formula & symmetry & system & experimental value & theory & remark & result \\
\hline
cubic double perovskite TaAlSr$_2$O$_6$ & - & point defect Ag$_{Ta}$, 1 in 4 & - & r²SCAN & - & ΔE$_{sub}$ 13.67 eV \\
cubic SnSc$_6$GeN & F$\bar{4}$3m, No. 216 & - & - & GGA-PBEsol & - & mean atomic volume 18.7 Å3/atom \\
K2Li4AsSb & Pmm2 & - & - & r²SCAN & - & cell parameter a 4.606 Å; b 6.882 Å; lattice constant c 6.424 Å \\
Mg2SiO4 & Cmc21 & As substituting for Si, 1 in 6 & undoped Mg2SiO4 (Pnma): optical gap = 8.4 eV (optical absorption and reflectivity) & r2SCAN0 & - & theoretical max. energy gap near E$_F$ 2.579 eV; theoretical electronic gap between occupied and empty levels 2.557 eV; total spin moment per cell 1 Bohr magnetons; largest local magnetic moment (spin contribution) 0.220 Bohr magnetons \\
PdNiCu2 & R-3m & (11-20) surface, 7.8 Å film & - & v2-sregTM & - & electronic density of states near the Fermi level (within about 0.2 eV) 0.840 states/eV per atom; spin polarization near the Fermi level -42.52 %; largest local magnetic moment (spin contribution) 0.592 Bohr magnetons \\
Ag2HPS4 & P1 & - & - & r²SCAN & - & Debye temperature derived from elastic moduli 207.2 K \\
Cd2Hg3S3Se2 & Imm2 & (010) surface, 6.3 Å film & - & GGA-PBEsol & - & γ$_{surf}$ 0.31 J/m² \\
Y6In2O & Fm-3m & Si substituting for In, 1 in 8 & - & r2SCAN+rVV10 & - & electronic density of states near the Fermi level (within about 0.4 eV) 0.885 states/eV per atom \\
B2 AlPd & Pm$\bar{3}$m, No. 221 & point defect Ti$_{Al}$, 1 in 16 & - & HSE & doubtful & ΔE$_{sub}$ 0.94 eV \\
MnFe5CoNi5 & P4mm & - & - & PBEsol+SOC & - & electronic density of states near the Fermi level (within about 0.4 eV) 1.002 states/eV per atom; largest local magnetic moment (spin contribution) 2.480 Bohr magnetons; maximum absolute local orbital moment 0.054 Bohr magnetons \\
(10$\bar{1}$0) rhombohedral SnPbSSe surface & R$\bar{3}$m, No. 166 & 4.8 Å film & - & WC & doubtful: a label or description may not fit the structure that was computed & E$_{vac}$ − E$_{VBM}$ 4.83 eV \\
(101) tetragonal YGeS surface & P4/nmm, No. 129 & 6.9 Å film & - & DFT-LDA & - & electron affinity (EA) 4.40 eV \\
(001) orthorhombic TiTe surface & Pnma, No. 62 & 10.0 Å film & - & r2SCAN+rVV10 & - & work function Φ 4.11 eV \\
tetragonal Ti$_4$N$_3$ & I4/mmm, No. 139 & point defect C$_{N}$ (site 2 of 2), 6.67% C & - & r²SCAN & - & cell parameter a 4.214 Å; lattice constant c 8.517 Å; average distance from the dopant site to its 6 nearest neighbors 2.115 Å; ΔV$_{atom}$/V$_{atom}$ 0.485 % \\
Rb2ScAlF4Cl4 & I4/mmm & - & - & GGA-PBEsol & - & polycrystalline longitudinal elastic wave velocity v$_l$ 5.334 km s⁻¹; polycrystalline shear wave velocity 3.037 km s⁻¹; Debye temperature derived from elastic moduli 365.5 K \\
rhombohedral GaHf$_2$N & R3m, No. 160 & point defect Ga$_{Hf}^{0}$ (site 1 of 2), 28-atom cell, from the pure elements & - & vdW-DF3-opt2 & doubtful: it includes the strain energy of another functional's geometry & formation enthalpy 2.83 eV \\
orthorhombic SnCuScS$_3$ & Cmc2$_1$, No. 36 & - & - & TM & - & effective mass of electrons 0.75 m₀ \\
orthorhombic NbVO$_4$ & Pbcn, No. 60 & - & - & HSE & doubtful & theoretical band gap 1.46 eV \\
(100) tetragonal GaPt$_2$SrGe surface & P4/nmm, No. 129 & 6.5 Å film & - & r²SCAN & doubtful & electronic density of states near the Fermi level (within about 0.2 eV) 0.375 states/eV per atom \\
monoclinic Hg$_6$SSe$_5$ & C2, No. 5 & point defect Sb$_{Se}$ (site 2 of 3), 1 in 15 & - & PET-OMat-S+D3(BJ) (machine-learned potential) & - & ΔE$_{sub}$ 1.04 eV \\
tetragonal AlB$_2$N$_3$ & P$\bar{4}$m2, No. 115 & point defect Si$_{B}$ (site 2 of 2), 12.5% Si & - & HSE & - & theoretical max. energy gap near E$_F$ 3.511 eV; theoretical electronic gap between occupied and empty levels 0.000 eV \\
tetragonal Mn$_3$CrV$_4$ & P4/mmm, No. 123 & - & - & r²SCAN & - & mean atomic volume 11.8 Å3/atom \\
MoAs & P-6m2 & (11-20) surface, 8.3 Å film & - & HSE & - & work function Φ 4.61 eV \\
MnPd2O6 & P-31m & sheet, 1 layer & - & PBEsol+DMFT & - & largest persistent d-electron local moment in the paramagnet 2.940 Bohr magnetons; largest instantaneous d-shell magnetic moment 3.138 Bohr magnetons \\